First-principles data

At the HSE06 level, rhombohedral LiFe$_2$IO$_6$ in R3, No. 146 shows a theoretical direct band gap of 3.151 eV and a largest on-site spin moment of 4.079 μB.
At the vdW-DF-C09 level, tetragonal Cs$_2$K$_2$OCl$_2$ in I4/mmm, No. 139 shows a volume per atom of 30.5 Å3/atom.
At the r2SCAN level, Ba2HoSbO6 in Fm-3m (-3% biaxial strain in the (001) plane) (remark: not the ground state; doubtful: the run may have ended in a false, metastable or unconverged electronic or spin state) shows a theoretical bandgap energy of 0.00 eV.
At the HSE06 level, rhombohedral BiAlF$_6$ in R$\bar{3}$, No. 148 (P = 8 GPa) shows a theoretical bandgap energy of 6.96 eV.
According to r2SCAN, A15 V$_3$Ir in Pm$\bar{3}$n, No. 223 (+1.2% biaxial strain parallel to (111)) has a cell length a of 4.777 angstrom, a calculated density of 10.51 g/cm3, an average distance from each atom to its closest neighbor of 2.455 angstrom, a smallest first-neighbour distance of vanadium of 2.389 angstrom, a d$_{max}$ from V to its first coordination shell of 2.948 angstrom and a strain along the (111) plane normal of -1.063 %. In experiments on unstrained V3Ir (Cr3Si type, Pm-3n), a = 4.786 Å.
At the r2SCAN level, tetragonal BaAu$_2$GaGe in I$\bar{4}$m2, No. 119 shows a lowest optical phonon frequency at Γ (imaginary shown as negative) of 56.91 cm⁻¹.
According to HSE06, tetragonal Cs$_5$AgI$_4$ in I4/mmm, No. 139 has a theoretical bandgap energy of 2.13 eV.
According to PBEsol, hexagonal Fe$_3$PbGe$_2$ in P$\bar{6}$m2, No. 187 has a B$_0$ of 136 GPa.
According to PET-OMAD-S (machine-learned potential), tetragonal BiCuSeO in P4/nmm, No. 129 has a volume per atom of 16.9 Å3/atom.
At the PBEsol level, Ba2V2O7 in C2/m (remark: doubtful) shows a CBM effective mass of 2.29 m_0.
At the r2SCANh level, orthorhombic GeS$_2$ in Pnnm, No. 58 (constrained to the PbS$_2$ lattice) shows a theoretical direct band gap of 1.254 eV.
At the PET-OMat-S (machine-learned potential) level, YMn2Ga2 in I4/mmm (remark: not the ground state) shows a B$_0$ of 77 GPa.
According to r2SCAN, trigonal Ga$_6$N$_5$As in P31m, No. 157 has a volume per atom of 12.9 Å3/atom.
At the PBEsol level, Sn2Ge3S2Se3 in R3m (remark: doubtful: it relaxed to a cell whose proportions differ from the given one's by over 8%) shows an elastic modulus C$_{11}$ of 104.9 GPa, an elastic modulus C$_{12}$ of 24.29 GPa, an elastic modulus C$_{13}$ of 32.94 GPa, an elastic modulus C$_{33}$ of 56.73 GPa and an elastic modulus C$_{44}$ of -27.45 GPa.
At the PBEsol level, monoclinic ordered Cd$_{0.5}$Hg$_{0.5}$Se in Cm, No. 8 (+0.75% biaxial strain parallel to (001)) shows a volume per atom of 28.7 Å3/atom.
According to rVV10, PtNO2F6 in Cmmm (at 1.5 GPa) (remark: without LO-TO splitting) has a highest optical phonon frequency at Γ of 2315 cm⁻¹.
At the optB88-vdW level, CaIn2Se4 in I422 shows a theoretical direct band gap of 1.481 eV.
According to r2SCAN, tetragonal Ba$_3$Mg$_2$Zn in P4/mmm, No. 123 has a DOS within ~0.2 eV of E$_F$ of 0.836 states/eV per atom, a Drude ħω_p (rms average over x, y and z) of 3.893 eV, an unscreened plasma energy in the basal plane of 4.009 eV, a c-axis Drude plasma frequency of 3.652 eV, an orientationally averaged ρλ figure of merit of 18.33 10⁻¹⁶ Ω m² and an in-plane ρ$_0$ × λ (⊥ c) of 17.22 10⁻¹⁶ Ω m².
According to SOGGA, orthorhombic Ta$_3$HfC$_4$ in Pmmm, No. 47 has a formation enthalpy of -0.78 eV/atom.
According to WC, orthorhombic FeAl in Imma, No. 74 has a DOS within ~0.2 eV of E$_F$ of 0.803 states/eV per atom, an average Fermi velocity of 2.902 10⁵ m/s, a degree of spin polarisation around E$_F$ of -47.48 % and a largest on-site spin moment of 1.916 μB. When FeAl (Pm-3m) is measured, the ordered moment is 0 μB (for Fe).
According to PET-OMAD-S (machine-learned potential), PNO in Cc has an average lattice thermal conductivity at room temperature of 41.76 W/mK and an average lattice thermal conductivity of the isotopically pure crystal at room temperature of 41.80 W/mK.
According to PBEsol, RbLi2BiCl6 in R-3 has a formation enthalpy of -1.60 eV/atom.
According to N12, HfPdZn2 in P4/mmm has a formation enthalpy of -0.29 eV/atom.
At the LDA level, tetragonal Cs$_2$BiOF$_5$ in I4mm, No. 107 shows a theoretical direct band gap of 2.020 eV.
According to LDA, tetragonal Rh$_3$Al in I4/mmm, No. 139 has a theoretical bandgap energy of 0.00 eV.
At the r2SCAN level, monoclinic Sr$_2$P$_2$O$_7$ in C2/m, No. 12 shows an ε(0) of 7.8. In the lab, Sr2P2O7 (α, Pnma) shows a static permittivity of 7.1 (ceramic, microwave frequency).
According to HSE12s, Mg2ZnAs2 in P3m1 (-2.25% biaxial strain in the (0001) plane, other dimensions held) has a theoretical bandgap energy of 1.25 eV.
According to PET-OMAD-S (machine-learned potential), cubic MgY$_3$N in Pm$\bar{3}$m, No. 221 (+3% (001) biaxial strain, out-of-plane dimension fixed) has a lowest optical phonon frequency at Γ (imaginary shown as negative) of 118.7 cm⁻¹.
According to HSE06, trigonal Ge$_2$ZnS$_2$Te in P3m1, No. 156 (constrained to the Ge$_2$SnS$_2$Te lattice) has a theoretical direct band gap of 0.859 eV.
At the PBEsol level, rhombohedral LuGaAl$_2$Se$_6$ in R3m, No. 160 shows a CBM effective mass of 0.16 m_0.
At the HSE06 level, rhombohedral Ba$_3$Ta$_2$O$_8$ in R$\bar{3}$m, No. 166 shows a theoretical direct band gap of 6.098 eV.
At the r2SCAN level, CsMgAgS2 in Cmme (-1.5% biaxial strain in the (010) plane) shows an E$_{strain}$ of 2.046 meV per atom and an average in-plane stress (tensile positive) of -0.807 GPa.